With DFT (PBEsol), we obtain for Ni2Ge (space group P63/mmc, hexagonal) (uniaxial [0001] strain of +3%, laterally clamped) a density of electronic states g(E) within roughly 0.2 eV on either side of the Fermi level of 0.629 states/eV per atom, an E_strain of 8.908 meV per atom and a σ (uniaxial, tension positive) of 8.216 GPa.

In experiments on MnO2 (P42/mnm) at ambient pressure, the volume is 9.21 Å³/atom (diffraction). With DFT (PBE), we obtain for β-MnO2 (at 5 GPa) a V/N of 9.4 Å³ per atom.

Calculations on NiSb (space group F-43m, cubic) with AM05 yield a density of electronic states g(E) within roughly 0.2 eV on either side of the Fermi level of 0.854 states/eV per atom and a mean Fermi velocity ⟨vF⟩ of 6.622 10⁵ m/s.

With PW91, we obtain for NiSi (space group Pmmn, orthorhombic) (+1.2% [010] uniaxial strain) a density of electronic states g(E) within roughly 0.2 eV on either side of the Fermi level of 0.288 states/eV per atom and a mean Fermi velocity ⟨vF⟩ of 5.751 10⁵ m/s.

With GLLB-SC, we obtain for Al4PAs3 (space group Cm, monoclinic) (-2.25% (001) biaxial strain) an average electron effective mass of 0.34 m₀.

Calculations on ZrSn4S8Se2 (space group P3m1, trigonal) with rev-vdW-DF2 yield a calculated bandgap energy of 0.49 eV.

With DFT (PBE), we obtain for Heusler LiNi2Sn (+1% (110) biaxial strain) a ρ of 7.352 g/cc, an avg. NN distance rNN of 2.592 Å, a shortest bond length from Ni to its first coordination sphere of 2.588 Å, a maximum first-shell bond length around nickel of 2.637 Å and a lattice strain Δd/d0 of the (110) planes of -0.826 %.

Calculations on Sn3SiS8 (space group R-3m, rhombohedral) with PET-OMAD-S (machine-learned potential) yield a formation enthalpy of -0.47 eV per atom.

With DFT (PBEsol), we obtain for La2S2Te (space group I4/mmm, tetragonal) (at 4 GPa) (remark: doubtful) a ⟨ε∞⟩ of 10.41 and an orientationally averaged refractive index in the long-wavelength limit of 3.227.

With MACE-MPA-0 (machine-learned potential), we obtain for Li2CoTiO4 (space group P-1, triclinic) a bulk modulus of 126 GPa.

Calculations on La2Pd2ZnSn (space group Pc) with DFT (PBEsol) yield a lattice parameter a of 5.947 Å, a b of 5.868 Å, a c of 8.601 Å, a ρ of 8.189 g/cc, an avg. NN distance rNN of 2.712 Å and a lattice angle β of the conventional cell of 114.3 deg.

Calculations on wurtzite InN (space group P63mc) (+2.4% biaxial strain in the (0001) plane, other dimensions held) with DFT (PBEsol) yield an E_strain of 16.28 meV per atom and a mean biaxial stress (tension positive) of 6.973 GPa.